DFT results

We ran r2SCAN on GaBi2CaO6 (space group R3) and found that its mean atomic volume is 13.7 Å³ per atom.

We ran r2SCAN on UZnO4 (space group Cmmm) and found that its mean atomic volume is 12.5 Å³ per atom.

When RbInI3 (space group P-1) is calculated with r²SCAN+rVV10, the mean atomic volume is 45.7 Å³ per atom.

We ran r2SCAN on Pt12TiMg3 (space group P4/mmm) and found that its mean atomic volume is 15.1 Å³ per atom.

When AuYBaSeS2 (space group Cmcm) is calculated with r²SCAN+rVV10, the mean atomic volume is 25.0 Å³ per atom.

When Ba6PdSe5 (space group C2/m) is calculated with r²SCAN+rVV10, the mean atomic volume is 35.7 Å³ per atom.

When SnMgSi2O6 (space group C2/c) is calculated with r2SCAN, the mean atomic volume is 13.2 Å³ per atom.

When GaSc3N (space group Cmcm) is calculated with r2SCAN, the mean atomic volume is 16.9 Å³ per atom.

Experimentally, KMg(NH)(NH2) (Pnma) has a volume of 12.10 Å³/atom (298 K, diffraction). When KMg(NH)(NH2) (space group Pnma) is calculated with r2SCAN, the mean atomic volume is 12.0 Å³ per atom.

We ran r²SCAN+U on RuFeLaSrO6 (space group Pc) and found that its mean atomic volume is 12.2 Å³ per atom.

When NpLaO2S (space group P3m1) is calculated with r2SCAN, the mean atomic volume is 19.0 Å³ per atom.

When Ca9Y3Co4O24 (space group P1) is calculated with r²SCAN+U, the mean atomic volume is 12.4 Å³ per atom.

We ran r2SCAN on CrMo2B2 (space group Immm) and found that its mean atomic volume is 10.5 Å³ per atom.

We ran r2SCAN on RuY4Ge8 (space group Pmm2) and found that its mean atomic volume is 20.8 Å³ per atom.

When BiNa3 (space group P-3c1) is calculated with r²SCAN+rVV10, the mean atomic volume is 30.2 Å³ per atom.

We ran r2SCAN on CuPd3Ba2 (space group R-3m) and found that its mean atomic volume is 21.2 Å³ per atom.